Relaxed structures from a DFT study of interstitial Fe in BaTiO3 (P4mm)

They can include metastable forms and reference structures, such as a clean host or a free molecule. Learned potentials proposed many of the starting structures, and made any amorphous part.

A periodic cell (Ba12FeO36Ti12, charge +2, atomic moments summing to 2 μB), relaxed in r2SCAN with forces of up to 0.23 eV/Å left:
61
Lattice="-3.972 -7.944 -4.1134 3.972 -7.944 4.1134 -7.944 3.972 4.1134" pbc="T T T"
Ti -6.025 -5.906 -2.185
O -2.007 -11.889 -2.036
O -3.937 -9.83 -2.007
O -2.059 -7.951 -1.98
O -5.843 -7.933 -1.985
Fe -3.947 -7.938 -2.036
O -7.908 -5.989 -2.028
O -3.969 -6.047 -1.97
O -2.014 -4.001 -2.032
Ba -3.965 -11.867 -0.018
Ba -0.051 -7.936 -0.017
Ba -7.958 -3.983 -0.044
Ba -3.975 -4.019 -0.009
O -1.975 -13.9 0.099
O -5.92 -9.9 0.12
O -9.92 -5.96 0.08
O -5.939 -2.013 0.126
O -1.967 -1.984 0.092
O -1.984 -9.933 0.182
O -5.959 -5.957 0.177
O -1.981 -5.952 0.173
Ba -3.959 -7.918 0.502
Ti -5.974 -9.928 1.946
Ti -9.885 -6.023 1.911
Ti -9.91 -1.954 1.924
Ti -2.042 -2.03 1.928
O -5.926 -11.93 2.05
Ti -1.964 -9.953 2.008
O 1.941 -7.941 2.012
Ti -5.995 -5.912 2.007
Ti -1.947 -5.935 2.01
Ti -5.988 -1.988 1.956
O -1.953 -11.95 2.13
O 0.016 -9.966 2.121
O -7.968 -5.93 2.111
O 0.024 -5.926 2.102
O -5.962 -3.956 2.135
O -1.937 -3.93 2.119
O -7.958 -1.999 2.082
O -3.927 -1.972 2.091
O -5.94 -0.007 2.081
O -3.954 -9.955 2.167
O -5.979 -7.949 2.169
O -1.936 -7.944 2.178
O -3.953 -5.916 2.18
Ba -7.976 -7.966 4.058
Ba 0.027 -7.954 4.073
Ba -3.969 -7.944 4.116
Ba -3.978 -3.963 4.053
Ba -7.961 0.015 4.057
Ba -3.937 -0.004 4.076
O -5.989 -9.959 4.221
O -6.003 -5.972 4.201
O -1.936 -5.954 4.193
O -5.978 -1.954 4.179
Ti -6.023 -5.986 6.022
Ti -1.986 -5.998 6.02
Ti -6.003 -1.98 6.006
O -3.958 -6.007 6.125
O -3.981 -1.963 6.145
Ba -4.005 -3.995 7.749

A periodic cell (Ba12FeO36Ti12, charge +4, atomic moments summing to 3.8 μB), relaxed in r2SCAN with forces of up to 0.13 eV/Å left:
61
Lattice="-3.972 -7.944 -4.1134 3.972 -7.944 4.1134 -7.944 3.972 4.1134" pbc="T T T"
Ti -6.073 -5.872 -2.169
O -3.963 -9.759 -1.989
O -5.764 -7.962 -1.971
Fe -3.967 -7.964 -2.006
O -2.17 -7.963 -1.972
O -3.969 -6.168 -1.961
O -7.916 -6.015 -2.018
O -2.032 -4.017 -2.02
Ba -3.971 -11.895 -0.012
Ba -0.031 -7.955 -0.022
Ba -7.959 -3.986 -0.04
Ba -3.976 -4.027 -0.013
O -1.964 -13.934 0.133
O -5.921 -9.915 0.108
O -9.939 -5.96 0.116
O -5.94 -2.023 0.125
O -1.963 -1.991 0.126
O -1.996 -9.936 0.165
O -5.949 -5.983 0.152
O -1.989 -5.98 0.16
Ba -3.958 -7.934 0.541
Ti -5.964 -9.949 1.945
Ti -9.817 -6.086 1.929
Ti -2.09 -2.111 1.945
Ti -5.958 -1.997 1.944
Ti -9.83 -1.896 1.943
Ti -1.954 -9.954 1.996
O 1.949 -7.962 2.022
Ti -1.902 -5.974 2.002
Ti -5.943 -5.911 1.996
O -1.943 -11.964 2.122
O 0.012 -9.972 2.116
O 0.013 -5.952 2.101
O -7.98 -5.938 2.106
O -5.966 -3.971 2.12
O -1.931 -3.955 2.112
O 1.949 -3.965 2.086
O -7.97 -2.029 2.09
O -3.945 -1.978 2.093
O -5.952 -0.025 2.087
O -3.957 -9.971 2.161
O -5.982 -7.972 2.159
O -1.941 -7.956 2.174
O -3.981 -5.939 2.169
Ba -7.953 -7.985 4.062
Ba 0.022 -7.968 4.072
Ba -3.965 -7.948 4.114
Ba -3.977 -3.996 4.052
Ba -7.943 0.007 4.06
Ba -3.938 -0.024 4.085
O -5.994 -9.982 4.249
O -6.005 -5.984 4.202
O -1.946 -5.973 4.193
O -5.977 -1.976 4.185
Ti -6.026 -5.969 6.011
Ti -2.005 -6.017 6.014
Ti -5.979 -2.006 5.996
O -3.969 -6.012 6.136
O -3.995 -1.988 6.149
O -1.963 -4.002 6.164
Ba -3.987 -4.009 7.749

A periodic cell (Ba12FeO36Ti12), relaxed in r2SCAN:
61
Lattice="-3.972 -7.944 -4.1134 3.972 -7.944 4.1134 -7.944 3.972 4.1134" pbc="T T T"
Ti -5.935 -5.976 -2.161
Fe -3.961 -7.932 -2.062
O -2.004 -11.899 -2.037
O -3.966 -9.89 -1.974
O -5.925 -7.943 -1.975
O -2 -7.949 -1.98
O -7.934 -5.98 -2.029
O -3.969 -5.979 -1.955
O -2.011 -3.979 -2.041
Ba -3.951 -11.894 -0.005
Ba -0.032 -7.935 -0.009
Ba -7.945 -3.985 -0.042
Ba -3.959 -3.992 0.011
O -1.965 -13.909 0.098
O -5.928 -9.902 0.117
O -9.943 -5.949 0.071
O -5.941 -2.01 0.112
O -1.967 -1.981 0.092
O -1.984 -9.93 0.158
O -5.954 -5.96 0.153
O -1.981 -5.956 0.154
Ba -3.949 -7.928 0.457
Ti -9.955 -5.948 1.929
Ti -9.957 -2.02 1.937
O -5.922 -11.925 2.036
Ti -1.949 -9.97 2.007
Ti -5.96 -9.932 1.966
O 1.935 -7.933 2.013
Ti -6.009 -5.924 2.006
Ti -1.955 -5.919 2.015
Ti -5.968 -1.989 1.962
Ti -1.978 -1.971 1.959
O -1.966 -11.931 2.123
O 0.008 -9.96 2.117
O -7.957 -5.944 2.097
O 0.015 -5.929 2.105
O -5.966 -3.962 2.127
O -1.952 -3.954 2.117
O -7.946 -1.99 2.08
O -3.958 -1.979 2.1
O -5.946 -0.001 2.082
O -3.967 -9.96 2.16
O -5.982 -7.946 2.157
O -1.933 -7.945 2.175
O -3.959 -5.915 2.173
Ba -7.965 0.009 4.048
Ba -7.969 -7.961 4.06
Ba -3.97 -7.956 4.112
Ba 0.029 -7.957 4.069
Ba -3.97 -3.96 4.063
Ba -3.959 0.005 4.094
O -5.994 -9.964 4.195
O -6.005 -5.968 4.188
O -1.942 -5.959 4.193
O -5.983 -1.953 4.177
Ti -5.988 -6.008 6.03
Ti -1.941 -5.992 6.04
Ti -5.993 -1.957 6.022
O -3.979 -6.01 6.119
O -3.983 -1.954 6.139
Ba -3.993 -3.992 7.766

A periodic cell (Ba12FeO36Ti12, charge +1, atomic moments summing to 1 μB), relaxed in r2SCAN with forces of up to 0.15 eV/Å left:
61
Lattice="-3.972 -7.944 -4.1134 3.972 -7.944 4.1134 -7.944 3.972 4.1134" pbc="T T T"
Ti -6.008 -5.947 -2.181
Fe -3.861 -7.922 -2.054
O -2.004 -11.897 -2.034
O -3.951 -9.828 -2.001
O -1.915 -7.951 -1.976
O -5.85 -7.939 -1.976
O -7.909 -5.992 -2.025
O -3.974 -6.025 -1.98
O -2.01 -3.979 -2.032
Ba -3.966 -11.877 -0.023
Ba -0.036 -7.937 0
Ba -7.952 -3.986 -0.047
Ba -3.977 -4.009 -0.003
O -1.979 -13.909 0.096
O -5.933 -9.911 0.128
O -9.932 -5.946 0.082
O -5.936 -2.011 0.12
O -1.974 -1.979 0.088
O -1.989 -9.927 0.171
O -5.956 -5.96 0.175
O -1.987 -5.96 0.157
Ba -3.987 -7.928 0.499
Ti -9.928 -5.959 1.919
Ti -9.945 -2.017 1.933
Ti -2.041 -1.999 1.939
O -5.921 -11.934 2.049
Ti -1.968 -9.959 2.006
Ti -5.982 -9.935 1.962
O 1.928 -7.936 2.008
Ti -6.024 -5.914 2.014
Ti -1.966 -5.932 2.009
Ti -6.009 -1.986 1.961
O -1.957 -11.951 2.122
O 0.006 -9.963 2.114
O -7.941 -5.961 2.11
O 0.014 -5.925 2.098
O -5.962 -3.956 2.135
O -1.938 -3.929 2.114
O -7.925 -1.968 2.08
O -3.925 -1.959 2.099
O -5.93 0.006 2.082
O -3.955 -9.969 2.164
O -5.982 -7.963 2.177
O -1.938 -7.943 2.176
O -3.939 -5.911 2.18
Ba -7.977 -7.967 4.064
Ba -3.979 -7.954 4.112
Ba 0.016 -7.956 4.068
Ba -3.983 -3.961 4.058
Ba -7.968 0.014 4.055
Ba -3.954 0.003 4.086
O -5.988 -9.972 4.212
O -6 -5.973 4.195
O -1.937 -5.952 4.192
O -5.978 -1.95 4.174
Ti -6.021 -6.015 6.026
Ti -1.985 -5.994 6.024
Ti -6.011 -1.955 6.011
O -3.958 -6.011 6.119
O -3.981 -1.961 6.145
Ba -4.022 -3.996 7.735

A periodic cell (Ba12FeO36Ti12, charge +3, atomic moments summing to 2.9 μB), relaxed in r2SCAN with forces of up to 0.15 eV/Å left:
61
Lattice="-3.972 -7.944 -4.1134 3.972 -7.944 4.1134 -7.944 3.972 4.1134" pbc="T T T"
Ti -6.045 -5.882 -2.193
O -2.021 -11.882 -2.038
O -3.957 -9.769 -2
O -5.789 -7.946 -1.985
Fe -3.964 -7.948 -2.019
O -2.141 -7.945 -1.978
O -3.967 -6.126 -1.97
O -7.903 -6.004 -2.027
O -2.032 -4.008 -2.03
Ba -3.968 -11.865 -0.017
Ba -0.052 -7.936 -0.021
Ba -7.956 -3.98 -0.046
Ba -3.975 -4.024 -0.015
O -1.973 -13.908 0.104
O -5.922 -9.898 0.121
O -9.927 -5.953 0.089
O -5.936 -2.016 0.126
O -1.971 -1.985 0.1
O -1.985 -9.929 0.181
O -5.956 -5.96 0.177
O -1.982 -5.953 0.177
Ba -3.957 -7.92 0.572
Ti -5.978 -9.929 1.948
Ti -9.848 -6.045 1.907
Ti -2.066 -2.067 1.927
Ti -9.858 -1.908 1.922
O -5.92 -11.935 2.044
Ti -1.96 -9.949 2.006
O 1.933 -7.943 2.003
Ti -5.97 -5.898 2.006
Ti -1.927 -5.942 2.012
Ti -5.963 -1.983 1.95
O -1.938 -11.959 2.125
O 0.018 -9.966 2.12
O -7.984 -5.916 2.109
O 0.024 -5.923 2.101
O -5.965 -3.952 2.135
O -1.925 -3.928 2.117
O -7.972 -2.014 2.083
O -3.936 -1.964 2.09
O -5.946 -0.014 2.079
O -3.944 -9.966 2.174
O -5.99 -7.948 2.173
O -1.922 -7.94 2.186
O -3.961 -5.903 2.185
Ba -7.966 -7.969 4.058
Ba 0.023 -7.954 4.069
Ba -3.967 -7.939 4.118
Ba -3.976 -3.965 4.052
Ba -7.953 0.021 4.05
Ba -3.933 -0.005 4.078
O -5.987 -9.962 4.226
O -6.01 -5.971 4.199
O -1.935 -5.953 4.191
O -5.982 -1.952 4.178
Ti -6.033 -5.966 6.013
Ti -1.995 -5.997 6.013
Ti -6.004 -1.979 5.996
O -3.96 -6.013 6.119
O -3.985 -1.958 6.139
Ba -3.998 -3.993 7.704

A periodic cell (Ba12FeO36Ti12, charge +4, net moment 4 μB), relaxed in HSE06 with forces of up to 0.14 eV/Å left:
61
Lattice="-3.972 -7.944 -4.1134 3.972 -7.944 4.1134 -7.944 3.972 4.1134" pbc="T T T"
Ti -6.081 -5.866 -2.197
O -2.024 -11.902 -2.027
O -3.961 -9.744 -1.981
O -5.748 -7.961 -1.967
Fe -3.964 -7.963 -1.999
O -2.182 -7.962 -1.962
O -3.965 -6.182 -1.952
O -7.906 -6.018 -2.017
O -2.033 -4.024 -2.02
Ba -7.957 -3.982 -0.064
Ba -0.029 -7.954 -0.03
Ba -3.979 -4.029 -0.02
O -1.969 -13.926 0.147
O -5.923 -9.916 0.14
O -9.932 -5.967 0.131
O -1.967 -1.998 0.143
O -1.992 -9.94 0.195
O -5.952 -5.977 0.187
O -1.986 -5.977 0.194
O -5.939 -2.027 0.15
Ba -3.964 -7.931 0.577
Ti -5.971 -9.95 1.927
Ti -9.81 -6.093 1.904
Ti -2.098 -2.119 1.92
Ti -5.96 -1.996 1.921
Ti -9.821 -1.888 1.915
Ti -1.952 -9.958 1.974
O 1.955 -7.964 2.028
Ti -1.891 -5.972 1.984
Ti -5.945 -5.897 1.979
O -1.938 -11.97 2.125
O 0.014 -9.971 2.123
O 0.014 -5.953 2.106
O -7.987 -5.933 2.114
O -5.964 -3.97 2.131
O -1.926 -3.948 2.118
O -7.973 -2.031 2.091
O -3.937 -1.974 2.099
O -5.953 -0.028 2.083
O -3.951 -9.967 2.157
O -5.979 -7.977 2.154
O -1.946 -7.955 2.168
O -3.987 -5.945 2.169
Ba -7.946 -7.984 4.037
Ba -3.977 -3.999 4.036
Ba -7.939 0.004 4.037
Ba 0.011 -7.966 4.052
Ba -3.965 -7.945 4.099
Ba -0.006 -3.948 4.095
Ba -3.934 -0.024 4.076
O -6.012 -5.985 4.228
O -1.945 -5.972 4.216
O -5.98 -1.974 4.214
O -5.989 -9.979 4.265
Ti -6.039 -5.97 5.994
Ti -2.011 -6.021 5.992
Ti -5.984 -2.007 5.98
O -3.963 -6.007 6.143
O -1.969 -4.003 6.176
O -3.996 -1.996 6.16
Ba -3.988 -4.013 7.719

A periodic cell (Ba12FeO36Ti12, charge +3, net moment 3 μB), relaxed in HSE06 with forces of up to 0.11 eV/Å left:
61
Lattice="-3.972 -7.944 -4.1134 3.972 -7.944 4.1134 -7.944 3.972 4.1134" pbc="T T T"
Ti -6.05 -5.881 -2.222
O -2.019 -11.876 -2.038
O -3.955 -9.761 -2.001
O -5.778 -7.946 -1.987
Fe -3.961 -7.947 -2.012
O -2.147 -7.945 -1.976
O -3.963 -6.134 -1.965
O -7.893 -6.006 -2.024
O -2.031 -4.016 -2.031
Ba -7.954 -3.975 -0.066
Ba -3.976 -11.857 -0.026
Ba -0.055 -7.935 -0.032
Ba -3.979 -4.03 -0.025
O -1.977 -13.896 0.117
O -9.915 -5.962 0.101
O -1.977 -1.996 0.116
O -5.923 -9.899 0.159
O -1.983 -9.934 0.216
O -5.959 -5.955 0.216
O -1.979 -5.948 0.216
O -5.934 -2.02 0.152
Ba -3.959 -7.915 0.591
Ti -5.988 -9.931 1.937
Ti -9.844 -6.049 1.877
Ti -2.071 -2.072 1.9
Ti -5.964 -1.984 1.927
Ti -9.854 -1.905 1.89
Ti -1.961 -9.956 1.99
O 1.937 -7.945 2.009
Ti -5.976 -5.885 1.996
Ti -1.918 -5.939 2
O -1.935 -11.966 2.128
O -5.924 -11.937 2.055
O 0.022 -9.966 2.128
O -7.991 -5.913 2.115
O 0.026 -5.923 2.107
O -5.965 -3.951 2.147
O -1.922 -3.921 2.124
O -7.976 -2.012 2.083
O -3.929 -1.963 2.097
O -5.946 -0.017 2.077
O -3.937 -9.96 2.174
O -5.985 -7.951 2.172
O -1.927 -7.938 2.185
O -3.964 -5.908 2.19
Ba -7.961 -7.965 4.035
Ba -3.978 -3.97 4.036
Ba -7.95 0.02 4.03
Ba 0.015 -7.952 4.052
Ba -3.964 -7.931 4.11
Ba -3.923 -0.008 4.064
O -5.982 -9.955 4.237
O -6.02 -5.974 4.223
O -1.93 -5.953 4.215
O -5.985 -1.949 4.204
Ti -6.05 -5.968 5.993
Ti -1.998 -6.002 5.992
Ti -6.012 -1.979 5.978
O -3.953 -6.009 6.125
O -3.987 -1.965 6.148
Ba -3.999 -3.999 7.684

A periodic cell (Ba12FeO36Ti12, charge +2, net moment 2 μB), relaxed in HSE06:
61
Lattice="-3.972 -7.944 -4.1134 3.972 -7.944 4.1134 -7.944 3.972 4.1134" pbc="T T T"
Ti -6.019 -5.916 -2.215
O -2.002 -11.878 -2.037
O -3.951 -9.838 -2.001
O -5.843 -7.953 -1.99
Fe -3.949 -7.948 -2.029
O -2.059 -7.931 -1.987
O -3.946 -6.056 -1.974
O -7.895 -5.994 -2.021
O -2.012 -4 -2.028
Ba -7.956 -3.977 -0.064
Ba -3.97 -11.864 -0.031
Ba -0.058 -7.934 -0.032
Ba -3.978 -4.024 -0.023
O -1.974 -13.9 0.119
O -9.92 -5.957 0.101
O -5.938 -2.016 0.149
O -1.979 -1.997 0.112
O -5.926 -9.903 0.16
O -1.983 -9.933 0.21
O -5.957 -5.957 0.211
O -1.975 -5.946 0.21
Ba -3.962 -7.914 0.527
Ti -5.984 -9.933 1.939
Ti -9.893 -6.015 1.879
Ti -5.985 -1.989 1.932
Ti -2.053 -2.044 1.908
Ti -9.893 -1.935 1.894
Ti -1.967 -9.961 1.986
O 1.946 -7.94 2.02
Ti -6.007 -5.903 1.992
Ti -1.946 -5.932 1.998
O -1.948 -11.959 2.13
O -5.926 -11.931 2.064
O 0.021 -9.963 2.125
O -7.975 -5.928 2.114
O 0.029 -5.925 2.11
O -5.964 -3.956 2.145
O -1.937 -3.934 2.129
O -7.954 -1.995 2.085
O -3.928 -1.973 2.102
O -5.94 -0.007 2.081
O -3.946 -9.951 2.165
O -5.977 -7.948 2.165
O -1.937 -7.944 2.177
O -3.95 -5.919 2.184
Ba -7.968 -7.966 4.039
Ba -3.98 -3.969 4.04
Ba -7.959 0.02 4.038
Ba 0.016 -7.955 4.056
Ba -3.97 -7.935 4.103
Ba -3.935 -0.007 4.061
O -5.974 -9.945 4.233
O -6.012 -5.973 4.225
O -1.931 -5.955 4.219
O -5.983 -1.951 4.205
Ti -6.038 -5.982 6.003
Ti -1.988 -6 6
Ti -6.014 -1.975 5.985
O -3.951 -6.002 6.133
O -3.98 -1.969 6.159
Ba -4.001 -3.996 7.726

A periodic cell (Ba12FeO36Ti12, charge +1, net moment 1 μB), relaxed in HSE06 with forces of up to 0.13 eV/Å left:
61
Lattice="-3.972 -7.944 -4.1134 3.972 -7.944 4.1134 -7.944 3.972 4.1134" pbc="T T T"
Ti -5.996 -5.941 -2.202
Fe -3.865 -7.894 -2.063
O -1.994 -11.903 -2.024
O -3.938 -9.868 -1.995
O -1.92 -7.959 -1.989
O -5.85 -7.938 -1.982
O -7.901 -5.987 -2.016
O -3.977 -5.946 -1.976
O -1.993 -3.96 -2.024
Ba -7.956 -3.979 -0.067
Ba -0.028 -7.94 -0.009
Ba -3.985 -3.993 -0.017
O -1.975 -13.905 0.123
O -9.928 -5.955 0.114
O -5.938 -2.005 0.145
O -1.97 -1.982 0.114
O -5.93 -9.914 0.156
O -1.991 -9.926 0.186
O -5.954 -5.961 0.199
O -1.991 -5.966 0.171
Ba -3.996 -7.932 0.419
Ti -5.992 -9.939 1.947
Ti -9.945 -5.971 1.901
Ti -9.979 -2.027 1.918
Ti -6.026 -1.988 1.94
Ti -2.033 -2.008 1.918
Ti -1.979 -9.962 1.976
O 1.964 -7.932 2.037
Ti -6.036 -5.914 1.991
Ti -1.981 -5.94 1.976
O -5.935 -11.932 2.077
O -1.974 -11.935 2.124
O -7.941 -9.925 2.057
O 0.011 -9.95 2.115
O -7.937 -5.963 2.119
O 0.022 -5.938 2.099
O -5.952 -3.963 2.135
O -1.944 -3.941 2.113
O -7.915 -1.974 2.09
O -3.907 -1.962 2.104
O -5.93 0.008 2.09
O -3.954 -9.941 2.158
O -5.955 -7.962 2.161
O -1.961 -7.944 2.157
O -3.932 -5.94 2.163
Ba -7.971 -7.966 4.046
Ba -3.981 -3.968 4.037
Ba -7.969 0.01 4.042
Ba -3.986 -7.952 4.113
Ba 0.006 -7.956 4.051
Ba -0.002 -3.941 4.081
Ba -3.957 -0.003 4.072
O -5.993 -9.967 4.24
O -5.993 -5.971 4.219
O -1.94 -5.956 4.216
O -5.972 -1.956 4.205
Ti -6.025 -6.022 6.011
Ti -1.989 -5.996 6.005
Ti -6.015 -1.963 5.997
O -3.943 -5.982 6.146
Ba -4.02 -4.002 7.805

A periodic cell (Ba12FeO36Ti12), relaxed in HSE06:
61
Lattice="-3.972 -7.944 -4.1134 3.972 -7.944 4.1134 -7.944 3.972 4.1134" pbc="T T T"
Ti -5.919 -5.992 -2.187
Fe -3.953 -7.926 -2.06
O -1.995 -11.904 -2.027
O -3.967 -9.918 -1.981
O -5.948 -7.944 -1.977
O -1.969 -7.948 -1.98
O -7.941 -5.975 -2.018
O -3.969 -5.944 -1.968
O -2 -3.969 -2.032
Ba -7.944 -3.981 -0.064
Ba -3.952 -11.896 -0.018
Ba -0.029 -7.934 -0.018
Ba -3.962 -3.988 -0.004
O -1.97 -13.905 0.132
O -5.929 -9.906 0.145
O -9.939 -5.95 0.106
O -5.939 -2.009 0.139
O -1.974 -1.986 0.129
O -1.981 -9.934 0.187
O -5.954 -5.958 0.182
O -1.979 -5.95 0.184
Ba -3.949 -7.925 0.421
Ti -5.965 -9.935 1.937
Ti -9.978 -5.936 1.901
Ti -9.975 -2.037 1.907
Ti -5.975 -1.991 1.939
Ti -1.974 -1.963 1.933
Ti -1.949 -9.977 1.981
O 1.944 -7.931 2.026
Ti -6.023 -5.924 1.98
Ti -1.964 -5.915 1.99
O -5.931 -11.923 2.051
O -1.974 -11.925 2.13
O 0.012 -9.957 2.121
O -7.947 -5.948 2.106
O 0.021 -5.931 2.112
O -5.963 -3.965 2.133
O -1.96 -3.959 2.129
O -7.936 -1.984 2.086
O -3.958 -1.986 2.109
O -5.945 0.003 2.089
O -3.968 -9.949 2.159
O -5.971 -7.95 2.157
O -1.942 -7.946 2.172
O -3.951 -5.925 2.173
Ba -7.968 -7.96 4.037
Ba 0.024 -7.959 4.049
Ba -3.972 -3.963 4.044
Ba -7.967 0.008 4.029
Ba -3.97 -7.955 4.105
Ba -3.965 0.002 4.081
O -5.987 -9.958 4.227
O -6.003 -5.972 4.211
O -1.938 -5.961 4.219
O -5.984 -1.953 4.205
Ti -5.986 -6.015 6.003
Ti -1.936 -5.993 6.012
Ti -6 -1.957 5.999
O -3.978 -6.001 6.133
O -3.977 -1.964 6.152
Ba -3.995 -3.992 7.796

A periodic cell (Ba12FeO36Ti12, net moment 2 μB), relaxed in HSE06 with forces of up to 0.16 eV/Å left:
61
Lattice="-3.972 -7.944 -4.1134 3.972 -7.944 4.1134 -7.944 3.972 4.1134" pbc="T T T"
Ti -5.959 -5.933 -2.179
Fe -3.888 -7.867 -2.087
O -1.972 -11.931 -2.011
O -3.959 -9.967 -1.987
O -5.988 -7.95 -1.976
O -7.966 -5.952 -2.007
O -4.062 -5.85 -1.971
Ba -0.017 -7.949 -0.015
Ba -7.981 -3.964 -0.045
Ba -3.986 -3.981 -0.016
O -1.996 -13.898 0.139
O -9.933 -5.972 0.12
O -1.989 -5.96 0.131
O -5.936 -1.999 0.137
O -1.977 -1.975 0.128
O -5.932 -9.918 0.152
O -1.985 -9.942 0.176
O -5.963 -5.961 0.174
Ba -3.979 -7.95 0.393
Ti -9.935 -5.973 1.919
Ti -6.014 -1.992 1.944
Ti -2.032 -1.994 1.935
Ti -1.949 -9.972 1.974
Ti -5.972 -9.945 1.96
Ti -6.036 -5.928 1.976
Ti -1.988 -5.935 1.962
Ti -9.951 -2.007 1.959
O -5.945 -11.918 2.069
O -2.027 -11.904 2.133
O 1.982 -11.844 2.101
O -7.937 -9.922 2.06
O -3.972 -9.924 2.149
O -0.013 -9.938 2.113
O -5.943 -7.95 2.146
O -1.965 -7.931 2.141
O 1.964 -7.913 2.051
O -7.92 -5.997 2.114
O -3.923 -5.951 2.143
O 0.02 -5.936 2.083
O -9.814 -4.064 2.14
O -5.947 -3.983 2.124
O -1.969 -3.971 2.106
O -7.861 -1.974 2.104
O -3.923 -2.002 2.113
O -5.928 0.017 2.083
Ba -3.975 -3.977 4.043
Ba -7.945 -7.988 4.059
Ba -3.978 -7.96 4.107
Ba 0.02 -7.952 4.05
Ba 0.006 -3.945 4.072
Ba -7.955 0.027 4.055
Ba -3.956 -0.007 4.07
O -5.983 -9.956 4.226
O -5.987 -5.964 4.208
O -1.943 -5.957 4.212
O -5.96 -1.958 4.202
Ti -5.973 -6.023 6.01
Ti -1.934 -6 6.008
Ti -6.005 -1.966 5.999
O -3.974 -5.966 6.149
Ba -3.999 -3.993 7.815

A periodic cell (Ba12FeO36Ti12, charge +4, net moment 4 μB), relaxed in DD-RSH-CAM:
61
Lattice="-3.972 -7.944 -4.1134 3.972 -7.944 4.1134 -7.944 3.972 4.1134" pbc="T T T"
Ti -6.081 -5.864 -2.204
O -3.959 -9.742 -1.986
O -5.745 -7.961 -1.973
Fe -3.963 -7.963 -1.995
O -2.184 -7.963 -1.967
O -3.964 -6.184 -1.956
O -7.9 -6.017 -2.024
O -2.029 -4.029 -2.03
Ba -7.958 -3.981 -0.072
Ba -3.979 -11.881 -0.015
Ba -0.036 -7.952 -0.028
Ba -3.978 -4.04 -0.023
O -9.924 -5.974 0.131
O -1.972 -2.008 0.148
O -1.973 -13.919 0.151
O -5.924 -9.919 0.154
O -1.988 -9.941 0.215
O -5.955 -5.973 0.208
O -1.983 -5.974 0.218
O -5.938 -2.029 0.158
Ba -3.962 -7.925 0.592
Ti -5.971 -9.948 1.93
Ti -9.809 -6.095 1.893
Ti -2.099 -2.121 1.916
Ti -5.959 -1.996 1.921
Ti -9.821 -1.889 1.906
Ti -1.949 -9.962 1.979
O 1.955 -7.966 2.025
Ti -1.884 -5.967 1.995
Ti -5.951 -5.89 1.986
O -1.939 -11.975 2.124
O 0.017 -9.975 2.119
O 0.016 -5.95 2.106
O -7.995 -5.933 2.112
O -5.968 -3.968 2.132
O 1.949 -3.955 2.077
O -1.929 -3.943 2.122
O -7.978 -2.024 2.085
O -3.934 -1.982 2.095
O -5.952 -0.027 2.075
O -3.948 -9.962 2.157
O -5.977 -7.984 2.155
O -1.947 -7.953 2.173
O -3.997 -5.943 2.177
Ba -7.947 -7.987 4.025
Ba 0.014 -7.969 4.047
Ba -3.983 -4.001 4.039
Ba -7.939 0.007 4.034
Ba -3.962 -7.939 4.1
Ba -3.924 -0.028 4.073
O -6.02 -5.987 4.23
O -1.942 -5.973 4.219
O -5.983 -1.972 4.218
O -5.985 -9.974 4.267
Ti -6.046 -5.972 5.989
Ti -2.005 -6.022 5.99
Ti -5.986 -2.003 5.976
O -3.956 -6.008 6.138
O -1.974 -4.005 6.177
O -3.999 -2.003 6.16
Ba -3.991 -4.017 7.695

A periodic cell (Ba12FeO36Ti12, charge +3, net moment 3 μB), relaxed in DD-RSH-CAM with forces of up to 0.13 eV/Å left:
61
Lattice="-3.972 -7.944 -4.1134 3.972 -7.944 4.1134 -7.944 3.972 4.1134" pbc="T T T"
Ti -6.05 -5.88 -2.227
O -2.018 -11.875 -2.046
O -3.952 -9.759 -2.009
O -5.775 -7.946 -1.993
Fe -3.96 -7.947 -2.013
O -2.148 -7.943 -1.986
O -3.961 -6.135 -1.972
O -7.891 -6.005 -2.028
O -2.032 -4.017 -2.039
Ba -7.951 -3.975 -0.069
Ba -3.973 -11.85 -0.027
Ba -0.06 -7.932 -0.034
Ba -3.977 -4.034 -0.024
O -1.979 -13.893 0.123
O -9.911 -5.966 0.104
O -1.979 -2.001 0.123
O -5.922 -9.899 0.171
O -1.983 -9.932 0.232
O -5.959 -5.955 0.234
O -1.981 -5.949 0.233
O -5.933 -2.022 0.159
Ba -3.958 -7.911 0.606
Ti -5.988 -9.931 1.939
Ti -9.844 -6.05 1.869
Ti -2.072 -2.074 1.897
Ti -5.965 -1.985 1.927
Ti -9.853 -1.904 1.88
Ti -1.958 -9.959 1.994
O 1.938 -7.947 2.007
Ti -5.983 -5.882 2.003
Ti -1.914 -5.934 2.007
O -1.936 -11.968 2.128
O -5.927 -11.938 2.056
O 0.023 -9.965 2.126
O -7.994 -5.914 2.114
O 0.028 -5.924 2.107
O -5.967 -3.95 2.147
O -1.922 -3.919 2.126
O -7.978 -2.01 2.078
O -3.928 -1.964 2.095
O -5.945 -0.016 2.071
O -3.936 -9.957 2.174
O -5.985 -7.954 2.172
O -1.929 -7.938 2.187
O -3.965 -5.91 2.193
Ba -7.965 -7.963 4.03
Ba -3.979 -3.97 4.034
Ba -7.954 0.016 4.022
Ba 0.017 -7.954 4.05
Ba -3.963 -7.929 4.112
Ba -3.918 -0.009 4.061
O -5.981 -9.954 4.238
O -6.024 -5.973 4.226
O -1.927 -5.952 4.218
O -5.986 -1.948 4.21
Ti -6.054 -5.972 5.988
Ti -1.993 -6.005 5.988
Ti -6.014 -1.977 5.974
O -3.95 -6.006 6.122
O -3.987 -1.969 6.15
Ba -4.004 -4.003 7.674
